PET-OMat-S (machine-learned potential) gives Ir4Co4RhTi3 in P2/m a heat of formation of -0.52 eV atom⁻¹.

DFT-r2SCAN gives Ni substituting for Al (site 1 of 2) in D022 NbAl3 in I4/mmm (1 in 27) a cell length a of 3.825 Å, a lattice parameter c of 8.574 Å, a ⟨d_NN⟩ (dopant site, 12-fold coordination) of 2.784 Å and a ΔV_atom/V_atom of -0.519 %.

As measured, W (Pm-3n) has a volume of 16.42 Å³/atom (diffraction). DFT-r2SCAN gives W in Pm-3n an atomic volume of 16.2 Å³/atom.

DFT-PBEsol predicts that a neutral Sr-on-Ba antisite in Ba2SrAu6 in P-31m (27-atom cell) (remark: doubtful: the average over energy may be far from the value at the Fermi level itself, and can even change the other way) has a N(E) within ~0.4 eV of E_F of 0.347 states/eV per atom.

DFT (LDA) predicts that Ga5Sb2AsSe3 in Pmm2 (remark: doubtful: it includes the strain energy of another functional's geometry) has an excess enthalpy over a mechanical mixture of Pmm2 Ga5As3Se3 and Pmm2 Ga5Sb3Se3 of 10.20 meV/atom.

MACE-MPA-0 (machine-learned potential) gives the HgCd4SeTe4 (010) surface in Cm (6.8 Å film) a surface energy γ of 0.17 J/m2.

DFT-HSE06 gives the (101) surface of SrNi2Ge2 in I4/mmm (3.8 Å film) (remark: doubtful) a work function of 4.43 eV.

PET-OMat-S (machine-learned potential) gives the As_Ge defect (4-fold site) in PtCu4Ca2Ge3 in C222 (1 in 9) an energy of substitution of -0.17 eV.